Formula	Symmetry	Case	Theory	Remark	Result	expt.
Eu2HoTaO6	P21/c	-	PBE+U	-	volume 14.3 Å^3/atom	-
SnSc2Te4	-	two-dimensional structure	PBEsol	-	average nearest-neighbor distance ⟨d_NN⟩ 2.930 Å; thickness between the outermost atoms 10.57 Å; a-axis lattice constant 4.181 Å; avg. NN distance at the Sc site (6 neighbors) 2.935 Å	-
Pt2Mo-type VNi2	-	+1.5% biaxial strain in the (010) plane	MEAM (force field)	doubtful: it relaxed to a cell whose proportions differ from the given one's by over 8%	volume 12.4 Å^3/atom	unstrained VNi2 (Immm): volume 11.57 Å³/atom (diffraction)
MnTe	P63/mmc	-0.5% biaxial strain in the (0001) plane	CHGNet 0.3.0 (machine-learned potential)	-	E_strain 0.274 meV/atom; average in-plane normal stress (+ tensile, − compressive) -0.382 GPa	-
Al2SeS	-	two-dimensional structure, +2% biaxial strain in its plane	revPBE	doubtful	conduction band minimum below the vacuum level 3.90 eV	-
rock-salt NaBr	Fm-3m	-	PBEsol	-	ρ 3.281 g cm⁻³; average nearest-neighbor distance ⟨d_NN⟩ 2.964 Å; a-axis lattice constant 5.928 Å; avg. NN distance at the Br site (6 neighbors) 2.964 Å	density 3.203 g/cm³ (cubic, 298 K), a = 5.97 Å (298 K)
Fe	I4/mmm	-	SCAN	-	electronic DOS in a window of about ±0.4 eV centered on the Fermi energy 1.061 states/eV per atom; largest on-site spin moment 2.180 Bohr magnetons	Fe (fcc, Fm-3m): ordered moment 0.7 μB (for Fe, metastable fcc phase)
Ti4NbN5	C2/m	+2.25% biaxial strain in the (100) plane, other dimensions held	PBE	-	average nearest-neighbor distance ⟨d_NN⟩ 2.140 Å; shortest Nb nearest-neighbour distance 2.190 Å; d_max from Nb to its first coordination shell 2.222 Å	-
Mg4S3Te	Pm	-	PBEsol	-	volume 24.8 Å^3/atom	-
hieratite (K2SiF6)	-	+3% biaxial strain in the (001) plane, other dimensions held	PBE	-	E_strain 3.580 meV/atom; average in-plane normal stress (+ tensile, − compressive) 1.121 GPa	-
Mg3SSeTe	P3m1	-0.5% uniaxial strain along [11-20]	CHGNet 0.3.0 (machine-learned potential)	-	E_strain 0.048 meV/atom; uniaxial stress (tension positive) -0.111 GPa	-
Al4As3Sb	Amm2	-	vdW-DF-C09	-	ΔE_f -0.38 eV per atom	-
Pd4Au3Ag2Sn3	P-3m1	-	r²SCAN	-	a-axis lattice constant 4.630 Å; lattice parameter c 11.42 Å; ρ 12.44 g cm⁻³; average nearest-neighbor distance ⟨d_NN⟩ 2.772 Å; shortest Ag nearest-neighbour distance 2.806 Å; d_max from Ag to its first coordination shell 3.333 Å	-
Zr2PtNiSi2	P21/m	-	MACE-MPA-0 (machine-learned potential)	-	volume 15.9 Å^3/atom	-
NaCaIn3P4	P-43m	-	PBE	without LO-TO splitting	ω_max(Γ) 350 1/cm	-
Al5P2As2Sb	Imm2	-	PET-MAD-S 1.6 (machine-learned potential)	-	ΔE_f -0.56 eV per atom	-